{"compound": "tetragonal Y2TeSe", "space_group": "P4mm", "method": "MACE-MPA-0 (machine-learned potential)", "V/N [Å^3/atom]": 27.0}
{"compound": "montroydite (HgO)", "space_group": "Pnma", "experiment": "volume 16.07 Å³/atom (diffraction)", "method": "HSE06+D3(BJ)", "V/N [Å^3/atom]": 16.3}
{"compound": "orthorhombic Al3GaN2As2", "space_group": "Cmm2", "method": "PET-OMat-S (machine-learned potential)", "V/N [Å^3/atom]": 16.3}
{"compound": "cubic ScZrRh2", "space_group": "Fm-3m", "method": "DFT (r2SCAN)", "V/N [Å^3/atom]": 17.2}
{"compound": "tetragonal Ti4Mn", "space_group": "I4/m", "method": "r2SCAN+rVV10", "V/N [Å^3/atom]": 15.5}
{"compound": "Ag10PtAu", "space_group": "Fmmm", "system": "+3% biaxial strain in the (100) plane", "method": "EAM (force field)", "V/N [Å^3/atom]": 17.3}
{"compound": "tetragonal MoCuNi2", "space_group": "I-4m2", "method": "DFT (r2SCAN)", "V/N [Å^3/atom]": 11.9}
{"compound": "AgCu2Sn", "space_group": "P4mm", "method": "DFT (r2SCAN)", "V/N [Å^3/atom]": 16.3}
{"compound": "MgHg2ZnS4", "space_group": "R3m", "method": "HISS", "V/N [Å^3/atom]": 23.2}
{"compound": "tetragonal SrPdCuGe2", "space_group": "I-4m2", "system": "at 12 GPa", "method": "DFT (r2SCAN)", "V/N [Å^3/atom]": 17.2}
{"compound": "trigonal GaAlTeS", "space_group": "P3m1", "method": "rev-vdW-DF2", "V/N [Å^3/atom]": 26.4}
{"compound": "MgZn2Cl6", "space_group": "C2/m", "method": "rVV10", "V/N [Å^3/atom]": 21.8}